DFT results

Dy₂Ru₉Fe₃P₇ (P6̄, hexagonal) by PBE => ΔEf -0.68 eV atom⁻¹
Sn₂Ge₅Se₇ (C2/m, monoclinic) by SevenNet-l3i5 (machine-learned potential) => G_VRH 28.73 GPa, Young's modulus (Voigt–Reuss–Hill average) 73.12 GPa
Al₅P₄Bi (I4̄, tetragonal) by PBEsol => atomic volume 22.2 Å³ per atom
InBP₂ (P3̄m1, trigonal) by r2SCAN => ρ 4.514 g/cm³, mean distance to the closest neighbouring atom 2.364 Å, unit-cell edge length a 3.173 Å, unit-cell edge length c 15.83 Å, average In-site bond length (6 nearest neighbors) 3.073 Å
Al₂RuFeO₆ (C2/m, monoclinic) by r2SCAN => average distance from the Al site to the atoms in its nearest-neighbour shell 1.762 Å
Ti₂SiGe₃ (C2, monoclinic), uniaxially strained by -1% along [001] by PBEsol => average DOS within approximately ±0.2 eV of the Fermi level 0.360 states/eV per atom
FeSi-type RuSi (P2₁3, cubic) by r2SCAN => calculated min. direct gap 0.391 eV [experimental value: band gap = 0.31 eV (activated resistivity)]
hexagonal diamond Si by PBE => atomic volume 20.4 Å³ per atom [experimental value: Si (Fd-3m): volume = 20.02 Å³/atom (300 K, diffraction)]